First-principles data

crystal & space group & system & functional & remark & result & expt. \\
\hline
scandium aluminate & R3m, no. 160 & temperature: 300 & r²SCAN & - & lattice thermal conductivity in its best direction at 300 K by the Boltzmann equation in r2SCAN 22.74 W/(m K); mean lattice thermal conductivity with one isotope of each element at 300 K by the Boltzmann equation in r2SCAN 21.36 W/(m K); share of the heat-carrying phonons' scattering that is by four-phonon collisions at 300 K by the Boltzmann equation in r2SCAN 4.0 %; free path beyond which half of the heat is carried at 300 K by the Boltzmann equation in r2SCAN 57.4 nm; lattice thermal conductivity along a at 300 K by the Boltzmann equation in r2SCAN 22.74 W/(m K); lattice thermal conductivity along b at 300 K by the Boltzmann equation in r2SCAN 22.74 W/(m K) & - \\
BaLa$_2$Si$_2$O$_8$ & C2/c, no. 15 & - & r²SCAN & - & formation energy -3.43 eV/atom & - \\
perovskite CaMoO$_3$ & - & double counting: following, kelvin: 600 & r2SCAN+DMFT at 600 K, paramagnetic & - & paramagnet's gap by DMFT 0.0 eV & - \\
Sr4Ni3O9 & P321 & - & r2SCAN+U & - & formation energy -2.10 eV/atom & - \\
BaNi$_2$P$_8$ (barium nickel phosphide) & I4/mmm, no. 139 & (110) surface, without spin polarization & r²SCAN & perhaps lowered by a distortion & surface energy 0.24 J/m2 & - \\
Mg-Ag compound Mg$_3$Ag & Pm$\bar{3}$m, no. 221 & (110) surface & GGA-PBEsol & - & work function 3.87 eV & - \\
BaLaScZrO6 & P21 & - & r²SCAN & - & density 6.00 g/cm³; energy above competing phases 23 meV/atom; cohesive energy 6.96 eV/atom & - \\
Cs$_2$YbCdF$_6$ (cesium ytterbium cadmium fluoride) & Fm$\bar{3}$m, no. 225 & - & r²SCAN & - & density 5.88 g/cm³; energy above competing phases 65 meV/atom; cohesive energy 4.15 eV/atom & - \\
Ti$_3$Pd$_2$CdO (titanium palladium cadmium oxide) & Fd$\bar{3}$m, no. 227 & - & r2SCAN, from the Fermi surface & - & mean plasma frequency 2.02 eV & - \\
Sn$_3$GeS$_4$ & R3, no. 146 & - & r2SCANh & - & calculated least direct gap 2.01 eV; calculated band gap with spin-orbit coupling 1.95 eV; density 4.65 g/cm³; energy above competing phases 41 meV/atom & Ge0.25Sn0.75S (Pnma): smallest direct gap 1.31 eV (nanostructure, diffuse reflectance), band gap 1.27 eV (nanostructure, diffuse reflectance) \\
Be$_7$SiN$_6$ & P$\bar{4}$m2, no. 115 & - & DD-RSH-CAM & - & calculated excess of the least direct gap over the band gap by DD-RSH-CAM 0.14 eV & - \\
SrSb$_2$Te$_{10}$ & C222$_1$, no. 20 & - & r²SCAN & - & formation energy -0.25 eV/atom & - \\
aluminum antimonate & Cmm2, no. 35 & - & HSE06 & - & volume 10.2 Å³/atom & - \\
Fe$_4$As$_2$O$_9$ & Pbam, no. 55 & - & r2SCAN+U & - & shear modulus 46 GPa; Young's modulus 119 GPa & - \\
Li$_2$Zr$_5$N$_7$ (lithium zirconium nitride) & C2/m, no. 12 & - & r²SCAN & - & volume 11.6 Å³/atom & - \\
Ti$_3$Ta$_2$V$_4$WO$_{20}$ & Cmmm, no. 65 & - & r2SCAN+U & - & net magnetic moment 0.00 μB/atom & - \\
InSiSe$_3$ & P$\bar{3}$1m, no. 162 & - & r2SCAN+rVV10 & - & lattice thermal conductivity in r2SCAN with dispersion forces at 300 K in the best direction 4.3 W/(m K) & - \\
In$_4$TeSe$_2$ & Pnnm, no. 58 & - & r2SCAN+rVV10 & - & density 6.05 g/cm³; energy above competing phases 15 meV/atom; cohesive energy 3.13 eV/atom & - \\
gallium tantalate & Cmmm, no. 65 & - & r²SCAN & - & calculated band gap 2.54 eV & GaTaO4 (P2/c): band gap 4.61 eV (powder, diffuse reflectance) \\
Pd3TiO8 & Pm & temperature: 300 & r²SCAN & - & lattice thermal conductivity along c at 300 K by the Boltzmann equation in r2SCAN 10.26 W/(m K) & - \\
BeGa$_2$O$_4$ (beryllium gallium oxide) & R$\bar{3}$, no. 148 & - & r²SCAN & - & volume 11.1 Å³/atom & - \\
B$_5$C$_2$ & C2, no. 5 & - & r2SCAN+rVV10 & - & volume 6.8 Å³/atom & - \\
Ti$_3$GaO (titanium gallium oxide) & Cmcm, no. 63 & - & r²SCAN & - & density 5.67 g/cm³; energy above competing phases -21 meV/atom; cohesive energy 5.40 eV/atom; states at Fermi level 0.65 per eV per atom & - \\
NaBa3Nd3Si6O20 & Ama2 & - & r2SCAN, quasi-harmonic to first order & - & mean linear thermal expansion at 300 K by r2SCAN 7.8 10⁻⁶/K; mean linear thermal expansion from 300 to 1000 K by r2SCAN 8.9 10⁻⁶/K; mean Grüneisen parameter at 300 K by r2SCAN 1.10; thermal pressure coefficient at 300 K by r2SCAN 2.10 MPa/K; thermal expansion along a at 300 K by r2SCAN 5.7 10⁻⁶/K; thermal expansion along b at 300 K by r2SCAN 5.6 10⁻⁶/K & - \\